{"formula": "LaPdP", "sg": "P63/mmc", "xc": "DFT (r2SCAN)", "E_form [eV/atom]": -1.44}
{"formula": "Y6C3I7", "sg": "Cm", "xc": "DFT (PBE)", "E_form [eV/atom]": -1.05}
{"formula": "MgHgBr4", "sg": "R-3m", "xc": "optB86b-vdW", "E_form [eV/atom]": -0.97}
{"formula": "MoSb2O6", "sg": "Pc", "xc": "r²SCAN+rVV10", "E_form [eV/atom]": -1.77}
{"formula": "Ba3Pt2Bi2I", "sg": "P63/mmc", "xc": "r²SCAN+rVV10", "E_form [eV/atom]": -1.18}
{"formula": "Hg3(BF4)F", "sg": "C2", "xc": "optB86b-vdW", "E_form [eV/atom]": -1.82}
{"formula": "ScNi", "sg": "Cmcm", "xc": "DFT (r2SCAN)", "E_form [eV/atom]": -0.44, "expt.": "ScNi (phase not stated): formation enthalpy = -0.463 eV/atom (298 K, high temperature calorimetry)"}
{"formula": "CaBAsO5", "sg": "P31", "xc": "DFT (r2SCAN)", "E_form [eV/atom]": -2.37}
{"formula": "KPbBi2", "sg": "P4/mmm", "xc": "r²SCAN+rVV10", "E_form [eV/atom]": -0.19}
{"formula": "KLa2CuSeS3", "sg": "Cmcm", "xc": "DFT (r2SCAN)", "E_form [eV/atom]": -1.93}
{"formula": "Ti6SbSe", "sg": "Pm-3", "xc": "DFT (PBE)", "E_form [eV/atom]": -0.36}
{"formula": "AsTeI", "sg": "P3m1", "xc": "r²SCAN+rVV10", "E_form [eV/atom]": -0.12}
{"formula": "PtBrCl2", "sg": "C2/m", "xc": "r²SCAN+rVV10", "E_form [eV/atom]": -0.46}
{"formula": "Th2CoAl3", "sg": "R-3m", "xc": "DFT (r2SCAN)", "E_form [eV/atom]": -0.35}
{"formula": "CdGa2Ge2Te2Br2", "sg": "R-3m", "xc": "r²SCAN+D4", "E_form [eV/atom]": -0.54}
{"formula": "La2RhIn8", "sg": "P4/mmm", "xc": "DFT (r2SCAN)", "E_form [eV/atom]": -0.59}
{"formula": "Y2Rh4TlPb", "sg": "R-3m", "xc": "DFT (r2SCAN)", "E_form [eV/atom]": -0.59}
{"formula": "Ag2TaNbO6", "sg": "C2/m", "xc": "DFT (r2SCAN)", "E_form [eV/atom]": -2.17}
{"formula": "K4Po3", "sg": "P63mc", "xc": "r²SCAN+rVV10", "E_form [eV/atom]": -0.89}
{"formula": "CaPrCo2O6", "sg": "R32", "xc": "DFT (r2SCAN)", "E_form [eV/atom]": -2.24}
{"formula": "Tl2BrF", "sg": "R-3m", "xc": "rev-vdW-DF2", "E_form [eV/atom]": -1.28}
{"formula": "AlPO4-20", "xc": "r²SCAN+rVV10", "E_form [eV/atom]": -2.85, "expt.": "AlPO4 (P3221): formation enthalpy = -1734 kJ/mol (298.15 K, HF solution calorimetry of Juza et al.)"}
{"formula": "CaZn4Se4S", "sg": "Imm2", "xc": "hybrid DFT (HSE06)", "E_form [eV/atom]": -1.06}
{"formula": "KTlCl2", "sg": "Fm-3m", "xc": "DFT (r2SCAN)", "E_form [eV/atom]": -1.68}
{"formula": "Mn5Se4S", "sg": "R-3m", "xc": "r²SCAN+rVV10", "E_form [eV/atom]": -0.94}
{"formula": "Cs2AlH5", "sg": "I4mm", "xc": "DFT (r2SCAN)", "E_form [eV/atom]": -0.31}
{"formula": "2H-CdI2", "xc": "r²SCAN+rVV10", "E_form [eV/atom]": -0.71, "expt.": "formation enthalpy = -203 kJ/mol (CdI2 type)"}
{"formula": "YSc6Os3", "sg": "P4/mmm", "xc": "DFT (r2SCAN)", "E_form [eV/atom]": -0.37}
{"formula": "LiScB2C2", "sg": "Imm2", "xc": "DFT (r2SCAN)", "E_form [eV/atom]": -0.50}
{"formula": "NaPtP", "sg": "P213", "xc": "DFT (r2SCAN)", "E_form [eV/atom]": -0.72}
{"formula": "BiAl2Te2", "sg": "P-3m1", "xc": "r²SCAN+D4", "E_form [eV/atom]": -0.33}
{"formula": "KInBr4", "sg": "Ama2", "xc": "r²SCAN+rVV10", "E_form [eV/atom]": -1.33}